DFT results

PET-MAD-S 1.6 (machine-learned potential) predicts that ordered Ba₂Zn₀.₅Cd₀.₅ (space group No. 65) has a formation energy of -0.19 eV/atom.

DFT-r2SCAN gives CuIn2 (space group P4/mmm) a formation energy of 0.04 eV/atom.

DFT-HSE06 predicts that Mg3Zn2O5 (space group C2/m) has a calculated smallest direct gap of 4.820 eV.

DFT (LDA) gives MoSi2-type Ti2Pd (space group I4/mmm) (remark: without LO-TO splitting) a highest zone-center phonon frequency of 329 cm-1.

DFT-r2SCAN gives cubic SrCl₂ (ε = -2.4% along [110], all other strain components zero) a calculated smallest direct gap of 5.948 eV. In experiments on unstrained SrCl2 (Fm-3m), the band gap is 7.5 eV.

DSH gives HfSn₄S₆Se₄ (space group No. 156) ((0001) in-plane biaxial strain of +1.5%) a calculated band gap of 1.39 eV.

PET-OMat-S (machine-learned potential) predicts that Sr₂Se₃ (space group No. 109) has a volume of 28.9 Å³/atom.

SevenNet-0 (machine-learned potential) predicts that Ba2AlTaO6 (space group P4/mmm) (remark: without LO-TO splitting) has a highest zone-center phonon frequency of 666 cm-1.

DFT-PBEsol predicts that ZrTiMoPd (space group No. 216) (using the ZrTiMoCu cell parameters) has a phonon-limited resistivity at 300 K of 11.6 μΩ cm.

HSE12s gives Ca₂Pb₃Bi₂O₂ (space group No. 115) (remark: without LO-TO splitting) a highest zone-center phonon frequency of 327 cm-1.

rVV10 gives SbSI (space group No. 12) a volume of 31.2 Å³/atom. As measured, SbSI (Pnma) has a volume of 29.49 Å³/atom (diffraction).

DFT (LDA) gives Cd3HgS3Se (space group P3m1) a volume of 24.8 Å³/atom.